Computed values

rock-salt rubidium bromide (space group Fm-3m)
functional: r²SCAN
atomic volume: 41.5 Å^3/atom
expt.: volume = 40.65 Å³/atom (diffraction)

NaHF2 (space group R-3m), -3.6% uniaxial strain along [0001]
functional: MACE-MPA-0 (machine-learned potential)
remark: without LO-TO splitting
highest Γ-point phonon frequency: 1635 1/cm
expt.: unstrained NaHF2 (R-3m): highest zone-centre phonon = 1500 cm⁻¹ (A2u, HF2 asymmetric stretch, broad band, vibrational and neutron spectroscopy)

WSiC2 (space group P63mc), biaxially strained by -2% in the (0001) plane
functional: GGA-PBE
atomic volume: 11.4 Å^3/atom

Mg5ZnO6 (space group C2/m), +0.75% biaxial strain in the (010) plane
functional: GGA-PBE
calculated band-gap energy: 3.39 eV